DFT results

Experimentally, WS2 (R3m) has a volume of 17.74 Å³/atom (diffraction). PBE predicts that WS2 (P31m, No. 157) has an atomic volume of 21.5 Å³ per atom. Experimentally, Sr4Fe4O11 (Cmmm) has a volume of 12.17 Å³/atom (diffraction). r2SCAN gives Sr4Fe4O11 (Pmm2, No. 25) an atomic volume of 12.1 Å³ per atom. r2SCAN+rVV10 gives TlTeBrF6 (R3m, No. 160) an atomic volume of 18.8 Å³ per atom. r2SCAN+U gives CrTiF5 (C2/c, No. 15) an atomic volume of 13.8 Å³ per atom. r2SCAN gives BaRu2O6 (P63/mcm) an atomic volume of 14.9 Å³ per atom. r2SCAN gives Y6Co2Ga (Immm, No. 71) an atomic volume of 24.9 Å³ per atom. r2SCAN predicts that ordered Cs0.5K0.5O (Pmn2_1, No. 31) has an atomic volume of 24.0 Å³ per atom. HSEsol predicts that RbCdInSb2 (I-4m2, No. 119) has an atomic volume of 32.9 Å³ per atom. r2SCAN predicts that Ga8O11 (C2/m) has an atomic volume of 10.9 Å³ per atom. r2SCAN predicts that HfFeAs (Pnma, No. 62) has an atomic volume of 15.5 Å³ per atom. r2SCAN+U gives Cs2V2HBr5 (Amm2, No. 38) an atomic volume of 30.9 Å³ per atom. r2SCAN+rVV10 gives K3LaSb2 (I-42d, No. 122) an atomic volume of 42.4 Å³ per atom. r2SCAN+rVV10 gives KMnTe2 (I-4m2, No. 119) an atomic volume of 32.7 Å³ per atom. r2SCAN gives Nb2Ru3GeSi (R3m, No. 160) (NSP calculation) an atomic volume of 15.6 Å³ per atom. r2SCAN predicts that Ti2Be3Ga (R-3m) has an atomic volume of 12.1 Å³ per atom. r2SCAN predicts that Re2Os2N (P63/mmc) has an atomic volume of 12.5 Å³ per atom. r2SCAN predicts that ThSbN (P4/nmm) has an atomic volume of 21.4 Å³ per atom. r2SCAN+rVV10 predicts that Mg2BeSe3 (Cmc2_1, No. 36) has an atomic volume of 22.7 Å³ per atom. HSEsol gives Na4AgAuP2 (C2/m) an atomic volume of 21.1 Å³ per atom. r2SCAN gives La3TlGe (P6_3/mmc, No. 194) an atomic volume of 31.1 Å³ per atom. r2SCAN predicts that Y2Pt3Si (Pmmn, No. 59) has an atomic volume of 19.8 Å³ per atom. PBE gives RbCu2VSe4 (Ama2, No. 40) an atomic volume of 26.7 Å³ per atom. r2SCAN predicts that HfAg2Cd (Fm-3m, No. 225) has an atomic volume of 18.6 Å³ per atom. r2SCAN predicts that Ca4Y2Mg3Al9 (R-3m, No. 166) has an atomic volume of 22.1 Å³ per atom.